First-principles data

(11-20) wurtzite BN surface, film 8.9 angstroms in thickness by hybrid DFT (HSE06) => calculated smallest direct gap 5.737 eV [experiment: BN (hexagonal (layered), P63/mmc): smallest direct gap 6.42 eV (film, 300 K, photocurrent excitation spectroscopy)]
δ-Ni2Al3 (space group P-3m1), (10-10) surface, 7.0 Å film by DFT-PBEsol => calculated band gap 0.00 eV
ZnHgTe2 (space group P-4m2, tetragonal) by DFT-PBEsol => elastic Debye temperature 165.0 K
HfSnSi2O8 (space group I-4m2, tetragonal), B at the Si position (B_Si) (site 1 of 2), 1/6 substitution by DFT-PBEsol => calculated widest gap near the Fermi level 2.514 eV, calculated gap between filled and empty levels 0.142 eV
B2 CoTi (space group Pm-3m), (110) surface, 8.4 Å film by vdW-DF2 => density of states within about 0.2 eV of the Fermi level 0.843 states/eV per atom, spin polarisation near the Fermi level 22.28 %, largest spin moment on one atom 0.637 μB
Hf4TiSe10 (space group C2/m, monoclinic), 2D sheet, 2L by PBE+D3(BJ) => cleavage energy 0.47 J/m²
(010) brannerite-type CdV2O6 surface (space group C2/m, monoclinic), film 7.1 angstroms in thickness by DFT-PBEsol => mean distance to the nearest neighbour 1.759 Å, distance between the film's outermost nuclei 5.773 Å, shortest distance between two atoms 1.635 Å
tetragonal scheelite BiVO4 (space group I41/a), Hf substituting for Bi, 1 in 4 by DFT-PBEsol => calculated widest gap near the Fermi level 1.945 eV, calculated gap between filled and empty levels 0.000 eV
SnTe (space group R-3m, rhombohedral), neutral Te-on-Sn antisite defect (Te_Sn), +0.75% biaxial (0001) strain, 32-atom supercell, Te-rich conditions by MACE-MPA-0 (machine-learned potential) => defect formation energy 0.45 eV
WMo2VSe8 (space group P-6m2, hexagonal), neutral Mo vacancy (Vac_Mo), supercell size: 36 atoms by PBE+D3(BJ) => density of states within about 0.4 eV of the Fermi level 0.438 states/eV per atom, spin polarisation near the Fermi level -5.27 %, net spin moment of the cell 2.799 μB, largest spin moment on one atom 0.795 μB
Pt2Ga3, film with its surfaces parallel to the (0001) planes, ca. 10 Å thick by DFT (r2SCAN) => work function 4.32 eV
PtSeTe (space group P3m1, trigonal), neutral Se-on-Te antisite defect (Se_Te), 27 atoms per supercell, pure elements as reference by DFT-PBEsol (remark: doubtful) => defect formation energy 0.06 eV
Co3Ag3Sb2 (space group P4mm), Sn substituting for Sb (13-fold site), 25% Sn by DFT-PBE => density of states within about 0.4 eV of the Fermi level 0.872 states/eV per atom, spin polarisation near the Fermi level -45.79 %, net spin moment of the cell 7.654 μB, largest spin moment on one atom 1.579 μB
W3Mo2Si10 (space group C2/m, monoclinic), neutral Si vacancy (V_Si) (next to 1 Mo, 5 Si and 4 W), supercell size: 30 atoms by DFT (r2SCAN) => density of states within about 0.4 eV of the Fermi level 0.323 states/eV per atom
(11-20) 4H-ZnS surface (space group P6_3mc, hexagonal), film 7.6 angstroms in thickness by PBE0 => calculated band gap 4.59 eV [experiment: bulk ZnS (4H, P63mc): band gap 3.85 eV]
(010) TiPdSi2 surface (space group P2_1/m, monoclinic), film 3.5 angstroms in thickness by WC => work function 4.49 eV